At the SevenNet-0 (machine-learned potential) level, BaPt2Al2 (I4/mmm) shows a volume of 21 A^3/atom.
According to DFT (PBEsol), LiSrSb (P4/nmm) (keeping the LiBaSb lattice) has a calculated bandgap of 0.8 eV.
According to TASK, Sr2MgB2O6 (C2/m) has a calculated bandgap of 6.7 eV. In the lab, it shows an optical gap of 7.21 eV (single crystal, UV cut-off edge in transmission).
At the DFT (PBEsol) level, Nb6RhGa (Pm-3) shows a Poisson's ratio from the Hill-averaged bulk and shear moduli of 0.314, a longitudinal wave speed c_L in a polycrystal of 5.835 km s⁻¹, a transverse elastic wave velocity in the polycrystal of 3.040 km s⁻¹ and a Debye temperature from elastic constants of 396.2 K.
At the DFT (PBEsol) level, AuZn5 (P-62m) shows a volume of 14 A^3/atom.
According to HISS, Ca2Co2BSi (Immm) ((100) biaxial strain, ε = -3%) has an average DOS within approximately ±0.2 eV of the Fermi level of 0.249 states/eV per atom and a mean biaxial stress (tension positive) of -5.690 GPa.
At the DFT (r2SCAN) level, MgCdZn3S5 (R3m) shows a lowest q = 0 optical phonon frequency ν_opt (minus sign if imaginary) of 34.80 cm⁻¹.
According to SOGGA, L21 MnPd2In (remark: without LO-TO splitting) has a top zone-centre optical mode of 196 cm⁻¹.